Hf2Ni4Be13 in C2/m / DFT-r2SCAN / density 6.38 g/cm3 / E_compound − E_competing phases 21 meV/atom / cohesive energy per atom 4.59 eV atom⁻¹ / total density of states (TDOS) at E_F 0.30 per eV per atom
glaserite-type Cs3NaMo2O8 / DFT-HSE06 / computed E_g^dir 6.11 eV
Na2Mn3Cl8 in No. 166 / r²SCAN+U+rVV10 / volume per atom 23.6 A^3/atom [measured: volume = 24.19 Å³/atom (diffraction)]
Li4CuAlSe4 in No. 121 / DFT-HSE06 / computed E_g^dir 3.12 eV / density 3.72 g/cm3 / E_compound − E_competing phases 85 meV/atom
RbLiGe2S5 in No. 17 / DD-r²SCANH with spin-orbit coupling / computed band gap 3.78 eV
SrYFeO4 in No. 51 / r²SCAN linear response, mean field / mean-field T_N from linear-response exchange constants 1167 K
TlAtF6 in No. 156 / DFT-r2SCAN / heat of formation -1.90 eV atom⁻¹
CsZnP in No. 194 / DD-RSH-CAM with spin-orbit coupling / computed band gap 1.32 eV
TaNiB2 in No. 62 / DFT-r2SCAN / heat of formation -0.67 eV atom⁻¹
BiCoSe2S in No. 62 / r²SCAN+rVV10 / net magnetization 0.00 μ_B/atom
K2CuP in Cmcm / DFT-r2SCAN / volume per atom 26.0 A^3/atom
Cs3Pd(CN)3 in No. 189 / DFT-HSE06 / computed E_g^dir 3.05 eV
MoCl3 (molybdenum(III) chloride) in No. 59 / r²SCAN+rVV10 / largest site-resolved magnetic moment 1.35 μB / magnetic polarization J 0.24 T
TlNbO3 (thallium metaniobate) in No. 99 / r²SCANh / volume per atom 16.1 A^3/atom
ScMgNi2Al4 in No. 38 / DFT-r2SCAN / net magnetization 0.00 μ_B/atom
Li2RhO3 (lithium rhodate(IV)) in No. 12 / DFT-r2SCAN / ΔE for O2 release 3.06 eV per molecule / first-step weight loss due to O2 release 2.9 %
NiAs2O6 in No. 162 / DFT-r2SCAN / largest site-resolved magnetic moment 1.71 μB / magnetic polarization J 0.00 T / energy advantage of parallel spin alignment over the best alternative arrangement -7 meV per magnetic atom [measured: ordered moment = 2.11 μB (for Ni)]
LiBaBi in No. 189 / r²SCAN+rVV10 / volume per atom 33.5 A^3/atom
SrIr3Ge2 in No. 191 / DFT-r2SCAN / heat of formation -0.56 eV atom⁻¹
KNiH3 in No. 221 / r²SCAN linear response, Monte Carlo / Néel temperature from linear-response theory 724 K
Fe3Rh in No. 225 / DFT-PBE / heat of formation -0.02 eV atom⁻¹
K2Tl8Se5 in No. 5 / r²SCAN+rVV10 / heat of formation -0.59 eV atom⁻¹
K2LiTlBi2 in Ibam / DFT-r2SCAN / density 5.66 g/cm3 / E_compound − E_competing phases -2 meV/atom / cohesive energy per atom 2.11 eV atom⁻¹ / total density of states (TDOS) at E_F 0.18 per eV per atom
vacancy-ordered double perovskite cesium hexachloropalladate / DFT-PBE / density 3.29 g/cm3 / E_compound − E_competing phases -104 meV/atom / cohesive energy per atom 2.78 eV atom⁻¹